Calculated properties

Ba$_{4}$O$_{5}$Sr in I4/m by DFT-PBEsol => static dielectric constant 89.5
ClLuO$_{4}$Sb$_{2}$ in P4/mmm by DFT-PBEsol (remark: doubtful) => static dielectric constant 32.9
NbO$_{4}$P in C2/c by DFT-PBEsol => static dielectric constant 27.9
Cs2AgAuCl6 in I4/mmm, +2.4% uniaxial strain along [001], other dimensions held by DFT-PBEsol (remark: doubtful) => static dielectric constant 13.5
Hf$_{2}$O$_{8}$TiZr in P$\bar{4}$2m, -0.5% biaxial strain parallel to (001) by DFT-PBEsol => static dielectric constant 31.1
BeN$_{4}$Sc$_{2}$Si in I$\bar{4}$2m by DFT-PBEsol => static dielectric constant 14.8
barium copper sulfide fluoride in P4/nmm by DFT-PBEsol => static dielectric constant 13.8
wurtzite AlP in P63mc, -2.25% biaxial strain in the (0001) plane, other dimensions held by DFT-PBEsol => static dielectric constant 10.4 [experiment: unstrained AlP (F-43m): static permittivity = 9.8 (compilation)]
BiCuO$_{2}$ in P2$_{1}$/m, -2.25% biaxial (001) strain at constant perpendicular cell length by DFT-PBEsol (remark: doubtful) => static dielectric constant 23.5
yttrium heptatantalate in P$\bar{6}$c2, +1% biaxial strain parallel to (0001) by DFT-r2SCAN => static dielectric constant 42.5
zinc metasilicate in R32, -0.5% biaxial strain parallel to (0001) by DFT-PBEsol => static dielectric constant 16.5
AgCuGa$_{2}$O$_{4}$ in P$\bar{6}$m2 by DFT-PBEsol (remark: doubtful) => static dielectric constant 10.9